First-principles data

Experiment gives unstrained PbFCl (P4/nmm) a band gap of 5.2 eV (single crystal, reflection spectroscopy).
Q: What does WC give for matlockite (PbFCl) [P4/nmm] (+3% biaxial strain in the (001) plane, other dimensions held)?
A: The calculated smallest direct gap is 3.206 eV.

Task: estimate the HSE06@PBE result for triclinic CaGe2O5.
Answer: calculated smallest direct gap 4.142 eV

Task: estimate the PBE0@PBE result for trigonal ordered Ge0.25Si0.75O2 [P3, no. 143] (biaxially strained by -2% in the (11-20) plane).
Answer: calculated smallest direct gap 7.508 eV

Q: What does GW (G0W0@PBEsol) give for orthorhombic YIn2N3 [Immm, no. 71]?
A: The calculated smallest direct gap is 0.911 eV.